Simulation summary

Au2F8Zn (space group P21/c), Mg_Zn center, 1 out of 4 by hybrid DFT (HSE06) => calculated widest band gap in the vicinity of the Fermi level 3.968 eV, calculated ε(lowest unoccupied) − ε(highest occupied) 3.968 eV
Al2GaInN4 (space group P3m1) by hybrid DFT (HSE06) => calculated widest band gap in the vicinity of the Fermi level 2.160 eV, calculated ε(lowest unoccupied) − ε(highest occupied) 2.160 eV
Ga3In3S2Se4 (space group P3m1), Sb_Se center (site 1 of 4), 1 out of 12 by HSE06+D3(BJ) => calculated widest band gap in the vicinity of the Fermi level 0.678 eV, calculated ε(lowest unoccupied) − ε(highest occupied) 0.000 eV
As4In7P3 (space group Imm2), P_As[0] center (site 2 of 2), 28 atoms per supercell by hybrid DFT (HSE06) => calculated widest band gap in the vicinity of the Fermi level 0.783 eV, calculated ε(lowest unoccupied) − ε(highest occupied) 0.783 eV
hexagonal GaInO3 (space group P63/mmc), Al_In center, 1 out of 8 by DFT (PBEsol) => calculated widest band gap in the vicinity of the Fermi level 1.601 eV, calculated ε(lowest unoccupied) − ε(highest occupied) 1.601 eV [measured: undoped GaInO3 (β-Ga2O3 type, C2/m): band gap 3.3 eV (approximate)]
As2GaK2Li (space group Cmce), Cd_Ga center, 1 out of 4 by DFT-LDA => calculated widest band gap in the vicinity of the Fermi level 0.678 eV, calculated ε(lowest unoccupied) − ε(highest occupied) 0.000 eV
AlB3N4 (space group P-43m), neutral N interstitial, 32-atom cell by MN15 (remark: doubtful) => calculated widest band gap in the vicinity of the Fermi level 3.562 eV
Ga7P6As (space group R3m) by HSE12 => calculated widest band gap in the vicinity of the Fermi level 2.250 eV, calculated ε(lowest unoccupied) − ε(highest occupied) 2.250 eV
Br3Hg2Te (space group P21/c), In_Hg center (4-fold site), x_In = 6.25% by DD-r2SCANH => calculated widest band gap in the vicinity of the Fermi level 1.732 eV, calculated ε(lowest unoccupied) − ε(highest occupied) 1.227 eV, net spin magnetization integrated over the cell 1 Bohr magnetons, largest local spin magnetic moment μ_spin 0.318 Bohr magnetons [measured: undoped Br3Hg2Te (P21/c): band gap 2.03 eV (optical absorption edge)]
Cu2O (space group Pn-3m) by HSEsol => calculated widest band gap in the vicinity of the Fermi level 2.027 eV, calculated ε(lowest unoccupied) − ε(highest occupied) 2.027 eV [measured: band gap 2.17 eV (cuprite)]
Al4C2SSe (space group I-4) by hybrid DFT (HSE06) => calculated widest band gap in the vicinity of the Fermi level 2.278 eV, calculated ε(lowest unoccupied) − ε(highest occupied) 2.278 eV
Sc8In4Al4ON15 (space group R3m) by hybrid DFT (HSE06) => calculated widest band gap in the vicinity of the Fermi level 1.876 eV, calculated ε(lowest unoccupied) − ε(highest occupied) 0.000 eV